* tetragonal Ti4CoGe3 [I4/mcm, No. 140]: DFT (r2SCAN) volume per atom 14.8 Å^3/atom
* monoclinic TaVPd10 [C2/m, No. 12]: BEEF-vdW volume per atom 15.6 Å^3/atom
* CoMg4 [Pm-3m]: PET-OMat-S (machine-learned potential) volume per atom 22.4 Å^3/atom
* hexagonal ordered ScP0.5As0.5 [P6_3/mmc, No. 194]: MACE-MPA-0 (machine-learned potential) volume per atom 20.0 Å^3/atom
* tetragonal Cs4CaF5 [I4/m, No. 87]: DFT (r2SCAN) volume per atom 28.8 Å^3/atom
* tetragonal Mg2Ru2P [P4/mbm, No. 127]: DFT-PBEsol volume per atom 15.5 Å^3/atom
* monoclinic Sr2Li3AgAl2Se8 [P2, No. 3]: SevenNet-0 (machine-learned potential) (remark: doubtful) volume per atom 25.2 Å^3/atom
* SrSb2O6 [C2/m]: vdW-DF2 volume per atom 16.8 Å^3/atom; vs expt.: SrSb2O6 (P-31m): volume 14.35 Å³/atom (294 K, diffraction)
* Hf4Zr2CoBi2 [Amm2]: r2SCAN+rVV10 volume per atom 21.3 Å^3/atom
* Ni2SnS4 [Fd-3m]: DFT (LDA) volume per atom 17.2 Å^3/atom
* monoclinic Pb3S2Te [C2/c, No. 15]: DFT-PBEsol volume per atom 28.2 Å^3/atom
* rhombohedral Sc2InGaO6 [R-3, No. 148]: DFT-PBEsol volume per atom 12.1 Å^3/atom
* TlInB2O6 [R-3]: DFT-PBEsol volume per atom 11.0 Å^3/atom
* monoclinic HgTe [Cm, No. 8]: DFT-PBEsol volume per atom 34.8 Å^3/atom; vs expt.: HgTe (F-43m): volume 33.70 Å³/atom (diffraction)
* Si4SeS3 [C2]: vdW-DF2 volume per atom 26.2 Å^3/atom
* BaPbTiSnO6 [Pmmm]: r2SCAN+rVV10 volume per atom 13.1 Å^3/atom